Calculated properties

InScO3 in P6_3/mmc; HSE06; computed bandgap: 3.9 eV
InAlPAs in Pm, -1.5% uniaxial strain along [010]; PET-OMAD-S+D3(BJ) (machine-learned potential); cell volume per atom: 23 A^3/atom
Er2Mn13Fe4 in R3m; GGA-PBE; length of lattice vector a: 8.567 angstrom; unit cell dimension c: 11.70 angstrom
Co8Si3Ge in Pm, +1% biaxial strain in the (001) plane; MACE-MPA-0 (machine-learned potential); cell volume per atom: 11 A^3/atom
hcp In; GGA-PBEsol; cell volume per atom: 25 A^3/atom; vs experiment: In (I4/mmm): volume 26.14 Å³/atom (diffraction)
hexagonal Gd2O3 in P-3m1, +2.4% uniaxial strain along [0001]; r²SCAN; largest local spin magnetic moment μ_spin: 6.753 μB
MoReS4 in Cm, -2.4% uniaxial strain along [010]; PBE+D3(BJ); density of electronic states g(E) within roughly 0.2 eV on either side of the Fermi level: 0.411 states/eV per atom; elastic strain energy: 5.517 meV atom⁻¹; longitudinal stress in uniaxial tension (+) or compression (−): -4.513 GPa
TaMoN2 in Imm2; PW91; density of electronic states g(E) within roughly 0.2 eV on either side of the Fermi level: 0.358 states/eV per atom; mean Fermi velocity ⟨vF⟩: 4.830 10⁵ m/s
Pt3S4Se2 in P-3m1, +3% biaxial strain in the (0001) plane, other dimensions held; LDA (remark: doubtful: it includes the strain energy of another functional's geometry); elastic strain energy: 75.91 meV atom⁻¹
BN, isolated sheet, +0.75% biaxial strain in its plane; HSE06@PBE; VBM depth below vacuum: 6.7 eV
Ca3La3Sn2 in Pmmm, -4.5% biaxial strain in the (001) plane, other dimensions held; GGA-PBEsol; nearest-neighbor distance averaged over all atoms: 3.334 angstrom; shortest bond length from La to its first coordination sphere: 3.333 angstrom; first-shell La bond distance (max.): 3.516 angstrom
In2Ga3Al3N8 in Pm, +0.5% biaxial strain in the (100) plane; GGA-PBEsol; computed minimum vertical band gap: 1.431 eV
WMoS4, isolated sheet, +0.5% biaxial strain in its plane; r²SCAN; computed minimum vertical band gap: 1.757 eV
LuAgAs4O12 in P-1; PET-MAD-S 1.6 (machine-learned potential) (remark: without LO-TO splitting); highest phonon wavenumber at q = 0 (without LO–TO splitting): 956 cm-1
PtO2, sheet, +0.8% biaxial strain in its plane; GGA-PBEsol; VBM depth below vacuum: 6.9 eV
PbCoF4 in I4/mcm; PBE+U; largest local spin magnetic moment μ_spin: 2.790 μB
BiSb3SeTe5 in Imm2; vdW-DF-cx; density of electronic states g(E) within roughly 0.2 eV on either side of the Fermi level: 0.583 states/eV per atom
HfZr3WC5 in R3m, +3% uniaxial strain along [11-20]; PET-OMAD-S (machine-learned potential); cell volume per atom: 12 A^3/atom
Ca2WMoO8 in C2, -3.6% uniaxial strain along [010]; GGA-PBE; length of lattice vector a: 11.49 angstrom; b-axis length: 6.326 angstrom; unit cell dimension c: 5.029 angstrom; ρ: 4.811 g cm⁻³; nearest-neighbor distance averaged over all atoms: 1.913 angstrom; shortest bond length from W to its first coordination sphere: 1.810 angstrom
B2 IrAl; r²SCAN (remark: doubtful); density of electronic states g(E) within roughly 0.2 eV on either side of the Fermi level: 0.207 states/eV per atom; mean Fermi velocity ⟨vF⟩: 4.197 10⁵ m/s
NbP in I41md; GGA-PBE; B0: 189 GPa; vs experiment: bulk modulus 207 GPa (synchrotron XRD in a diamond anvil cell)
HfWTaC3 in P3m1; GGA-PBEsol; cell volume per atom: 11 A^3/atom
AlGa3O6 in R3, +3% biaxial strain in the (0001) plane; GGA-PBE; strain component in the direction normal to (0001): -1.840 %
ScSb in Fm-3m, on the lattice of ScAs; GGA-PBE; density of electronic states g(E) within roughly 0.2 eV on either side of the Fermi level: 0.179 states/eV per atom; mean Fermi velocity ⟨vF⟩: 7.926 10⁵ m/s